DFT results

compound, symmetry, case, measured, theory, remark, result
Cd4Mg2S5Se, Pmm2, -, -, r²SCAN, -, hole eff. mass (directional harmonic avg.) 0.500 m₀
Ti5Sn, Cmmm, -, -, DFT-LDA, -, DOS within ~0.2 eV of EF 1.241 states/eV per atom
Al2S2Te, I4_1md, -, -, HSE, -, electron effective mass 0.50 m₀
LaAu2Zn2, Fmmm, -, -, r2SCAN+D3(BJ)-ATM, -, mean atomic volume 20.6 Å³ per atom
PtCuMo, I4mm, -, -, PET-OMAD-S (machine-learned potential), -, mean atomic volume 13.8 Å³ per atom
MgRb2Cl2Br2, I4/mmm, -, -, r²SCAN, -, static dielectric constant ε0 6.4
Ti2S4Br3Cl, P1, -, -, SevenNet-0+D3(BJ) (machine-learned potential), -, mean atomic volume 22.4 Å³ per atom
MgMn2O3, Immm, on the lattice of MgCu2O3, -, r2SCAN+rVV10, -, net magnetization 1.66 Bohr magnetons per atom
Au3Pt, C2/m, "(001) biaxial strain, ε = +1.2%", -, GGA-PBEsol, -, DOS within ~0.2 eV of EF 0.395 states/eV per atom; avg. Fermi velocity vF 7.633 10⁵ m/s; elastic strain energy 1.606 meV/atom; ⟨σ∥⟩ (tension positive) 1.422 GPa
ZnAu, P-6m2, -, -, r2SCAN+rVV10, doubtful, avg. Fermi velocity vF 10.39 10⁵ m/s
Al2CuNi, P-6m2, -, -, GGA-PBEsol, -, DOS within ~0.2 eV of EF 0.373 states/eV per atom; avg. Fermi velocity vF 5.964 10⁵ m/s; shear modulus (VRH average) 69.54 GPa; modulus of elasticity (Hill average) 178.7 GPa; c11 202.7 GPa; c12 93.29 GPa
NiTiGe, P-62m, -, -, HSE, doubtful: it includes the strain energy of another functional's geometry, E_f -0.69 eV/atom
Rb3NaLiI5, Imm2, -, -, r2SCAN+D3(BJ)-ATM, doubtful, hole eff. mass (directional harmonic avg.) 1.014 m₀
CsRbNa2S2, P4mm, -, -, WC, -, c13 18.26 GPa; c33 34.40 GPa; c44 10.53 GPa; νH 0.281; aggregate compressional wave velocity VP 3.555 km/s; polycrystalline shear wave velocity 1.963 km/s
TlLiCl2, Cmcm, "+3% biaxial strain in (010), no Poisson relaxation", -, sX-LDA, -, computed direct band gap 4.288 eV
In2Ag, Fm-3m, -, -, PET-OMAD-S (machine-learned potential), -, νH 0.405; aggregate compressional wave velocity VP 3.004 km/s; polycrystalline shear wave velocity 1.199 km/s; Debye temperature (elastic) 141.3 K
SnNi6Ta, P4/mmm, -, -, r²SCAN, -, electrical resistivity at 300 K 38.0 micro-ohm cm
AuPt7, Fm-3m, -, -, r²SCAN, -, E_f 0.03 eV/atom
8H-carborundum, -, +1.5% uniaxial strain parallel to [0001], "unstrained SiC (8-layer polytype, P63mc): volume 10.34 Å³/atom (diffraction)", GGA-PBEsol, -, mean atomic volume 10.5 Å³ per atom
GaIn2Sb3, Imm2, -, -, r²SCAN, -, ρ 5.577 g/cm³; average nearest-neighbor distance ⟨dNN⟩ 2.719 angstrom; a 4.534 angstrom; unit-cell edge length b 13.60 angstrom; unit-cell parameter c 6.418 angstrom; mean distance d_avg of the 4 nearest atoms from the Sb site 2.779 angstrom
AlCsSbH, R3m, -, -, GGA-PBEsol, -, mean atomic volume 28.4 Å³ per atom
CaCO3, R32, -, "CaCO3 (R-3c): volume 12.23 Å³/atom (298 K, diffraction)", DFT-LDA, -, mean atomic volume 11.8 Å³ per atom
V2MnOs2, I4mm, -, -, GGA-PBEsol, -, DOS within ~0.4 eV of EF 1.009 states/eV per atom; highest phonon frequency at q = 0 for the cell used in the calculation 326.7 cm-1; mixing energy relative to V2Mn3 and V2Os3 in the I4/mmm structure -50.39 meV/atom
WV, Fd-3m, -, -, PET-OMat-S (machine-learned potential), -, lowest optical phonon frequency at Γ (imaginary shown as negative) 178.8 cm-1
Sc3RhS6, R-3, -, -, DFT-LDA, doubtful, hole eff. mass (directional harmonic avg.) 0.426 m₀
Ni2ReTi3, P4/mmm, -1.5% uniaxial strain parallel to [100], -, MACE-MPA-0 (machine-learned potential), -, mean atomic volume 14.1 Å³ per atom
Ga6In2Se7S, P3m1, -, -, PET-MAD-S 1.6+D3(BJ) (machine-learned potential), -, lowest optical phonon frequency at Γ (imaginary shown as negative) 12.42 cm-1
Cu5Co, P4/mmm, lattice fixed to that of CoPt5, -, r2SCAN+rVV10, -, DOS within ~0.2 eV of EF 0.469 states/eV per atom; degree of spin polarisation around EF -28.29 %; largest atomic spin magnetic moment 2.184 Bohr magnetons
Zn4HgCdTe6, P3m1, -, -, GGA-PBEsol, without LO-TO splitting, highest optical phonon frequency at Γ 194 cm-1
AgNaPo, P4/nmm, -, -, HSE, -, computed Eg 0.26 eV
CuNaC2, P4/mmm, -, -, SCAN, -, mean atomic volume 16.9 Å³ per atom
ZnSnBaSb2, Cmc2_1, -, -, r²SCAN, -, mean atomic volume 31.8 Å³ per atom